crystal	space group	case	method	remark	result	experiment
cubic Au3 Pd1	Pm-3m, No. 221	on the lattice of Au3Cu	PBEsol	doubtful	near-Fermi-level density of states (DOS, window half-width ≈ 0.2 eV) 0.323 states/eV per atom	-
gamma-MoC	P-6m2	+1.5% uniaxial strain along [11-20]	r²SCAN	-	bulk resistivity at room temperature 9 μΩ·cm	unstrained MoC (fcc, Fm-3m): resistivity 49 μΩ cm
tetragonal Al1 B1 N2	P-4m2, No. 115	+1.5% biaxial strain in the (001) plane	HSE06@PBE	-	theoretical E_g 4.3 eV	-
Zr3CN2	I4/mmm	-	PBEsol	-	elastic modulus C33 539.0 GPa; elastic modulus C44 151.0 GPa; orientationally averaged unscreened plasma frequency 6.514 eV; in-plane Drude plasma frequency 7.060 eV; c-axis Drude plasma frequency 5.256 eV; orientationally averaged ρλ figure of merit 10.19 10⁻¹⁶ Ω m²	-
tetragonal ordered InP0.5As0.5	P-4m2, No. 115	-	PET-OMAD-S (machine-learned potential)	-	elastic modulus C44 37.67 GPa; Poisson's ratio (Voigt–Reuss–Hill average) 0.296; estimated Vickers hardness (empirical correlation) 4.221 GPa; aggregate compressional wave velocity V_P 4.304 km/s; transverse elastic wave velocity in the polycrystal 2.318 km/s; Debye temperature from elastic constants 257.5 K	-
trigonal ordered Ga0.5Al0.5As	P3m1, No. 156	+2.4% uniaxial strain along [0001]	PBEsol	-	theoretical direct gap E_g,dir 0.625 eV	-
Ir3Si	Pm-3m	on the lattice of Ni3Si	AM05	-	near-Fermi-level density of states (DOS, window half-width ≈ 0.2 eV) 0.666 states/eV per atom	-
tetragonal Nb2 Ru3 Ta1	P4/mmm, No. 123	-	PBEsol	without LO-TO splitting	highest-frequency Γ mode without LO–TO splitting 213 cm⁻¹	-
C15 CaNi2	Fd-3m	-	r²SCAN	-	near-Fermi-level density of states (DOS, window half-width ≈ 0.2 eV) 0.884 states/eV per atom	-
B1 lead selenide	-	at 8 GPa	PBEsol	-	G_VRH 37.03 GPa; Young's modulus E in the Hill approximation 97.38 GPa; elastic modulus C11 227.6 GPa; elastic modulus C12 17.84 GPa; elastic modulus C44 15.14 GPa; Poisson's ratio (Voigt–Reuss–Hill average) 0.315	PbSe (Fm-3m) at ambient pressure: shear modulus 25.3 GPa (300 K, ultrasonic pulse-echo), C11 123.7 GPa (300 K), C12 19.3 GPa (300 K), C44 15.91 GPa (298 K), Poisson's ratio 0.291 (isotropic average of measured elastic constants); PbSe (clausthalite, Fm-3m) at ambient pressure: Young's modulus 66.9 GPa
Zr3CN	R3m	-	PBE	-	near-Fermi-level density of states (DOS, window half-width ≈ 0.2 eV) 0.695 states/eV per atom	-
trigonal N3 V1 Zr2	P-3m1, No. 164	-	PBEsol	doubtful	basal-plane ρλ 7.916 10⁻¹⁶ Ω m²; ρ_0 × λ (∥ c) 9.180 10⁻¹⁶ Ω m²; Poisson's ratio (Voigt–Reuss–Hill average) 0.264; aggregate compressional wave velocity V_P 8.286 km/s; transverse elastic wave velocity in the polycrystal 4.695 km/s; Debye temperature from elastic constants 706.1 K	-